| crystal | space group | system | functional | remark | result | measured |
|---|---|---|---|---|---|---|
| CoAuIn2 | No. 65 | - | PET-OMat-S (machine-learned potential) | without LO-TO splitting | ω_max(Γ) 212 cm⁻¹ | - |
| L12 Mg3Sn | - | - | PBEsol | - | DOS near E_F (about ±0.2 eV) 0.396 states/eV per atom; ⟨v_F⟩ 9.645 10⁵ m/s | - |
| IrPt7 | No. 65 | biaxially strained by -1% in the (001) plane | PET-OMat-S (machine-learned potential) | - | strain energy per atom 1.964 meV/atom; direction-averaged in-plane stress σ_ip (positive for tension) -2.071 GPa | - |
| SiC | No. 8 | - | PBE | - | volume 11.0 Å³/atom | SiC (R3m): volume = 10.33 Å³/atom (diffraction) |
| ScAlO3 | No. 15 | under 12 GPa pressure | r2SCAN | - | volume 8.9 Å³/atom | ScAlO3 (Pnma) at ambient pressure: volume = 9.30 Å³/atom (293 K, diffraction) |
| TaVS5 | No. 107 | - | PBEsol | - | volume 30.9 Å³/atom | - |
| BaPd2CSe | No. 99 | biaxially strained by -1% in the (100) plane | SCAN | - | computed bandgap 0.00 eV | - |
| LiMn2Ge3 | No. 141 | - | PBE | - | net spin moment 0.00 μB per atom | - |
| Ba2CoSi2O7 | No. 113 | spin-restricted | PBEsol | - | energy relative to the ferromagnetically initialized state 1260 meV per Co atom | - |
| K2MnAlF7 | No. 74 | - | r2SCAN | - | largest local magnetic moment (spin contribution) 4.630 μB | - |
| Pb6SnS7 | No. 148 | - | PBE | doubtful: so small a gap may close between the k-points | computed bandgap 0.10 eV | - |
| Ga2AlInO6 | No. 146 | biaxially strained by -2% in the (0001) plane | LDA | - | computed E_g (direct) 2.577 eV | - |
| BaCaSn2O6 | P4/mmm | - | mBJ | - | electron band mass 0.25 m_e | - |
| ordered In0.5Ga0.5N | No. 8 | +2.4% (010) biaxial strain, out-of-plane dimension fixed | PBEsol | - | computed bandgap 0.15 eV | In0.5Ga0.5N (alloy, wurtzite, P63mc): band gap = 1.75 eV (film, 295 K, optical absorption) |
| infinite-layer CaCoO2 | No. 123 | +1.6% strain applied along the [100] axis | BLYP+U | doubtful: it includes the strain energy of another functional's geometry | strain energy per atom -2.165 meV/atom | - |
| Mo | No. 225 | - | PBEsol | doubtful: it includes the strain energy of another functional's geometry | structural energy difference ΔE relative to the bcc phase 465.9 meV/atom | - |
| ordered CoGe0.4Si0.6 | No. 123 | under 6 GPa pressure | r2SCAN | - | DOS near E_F (about ±0.2 eV) 0.308 states/eV per atom; spin polarization around the Fermi energy -15.68 %; largest local magnetic moment (spin contribution) 0.908 μB | - |
| PdAuSn8 | No. 21 | +1.5% (001) biaxial strain, out-of-plane dimension fixed | PBE | doubtful | DOS near E_F (about ±0.2 eV) 0.442 states/eV per atom | - |
| ordered Cd0.5Hg0.5S | No. 115 | - | PBE | - | computed E_g (direct) 0.214 eV | - |
| ScNiBi | No. 216 | in the unit cell of YNiBi | PBEsol | - | G_VRH 43.98 GPa; Young's modulus E in the Hill approximation 105.9 GPa; single-crystal elastic constant C11 122.1 GPa; single-crystal elastic constant C12 28.32 GPa; single-crystal elastic constant C44 42.14 GPa | - |
| ZrVN2 | No. 123 | - | LDA | - | net spin moment 0.00 μB per atom | - |
| HfTiSi4 | Amm2 | - | PET-OMat-S (machine-learned potential) | - | volume 15.4 Å³/atom | - |
| Pb2ZrSnO6 | P4mm | - | LDA | - | density ρ 8.710 g/cm³; average nearest-neighbor distance ⟨d_NN⟩ 2.122 Å; lattice parameter a 5.749 Å; unit-cell parameter c 4.155 Å; d_min(Pb–any atom) 2.559 Å | - |
| MgZn5O6 | No. 156 | - | LDA | - | volume 11.4 Å³/atom | - |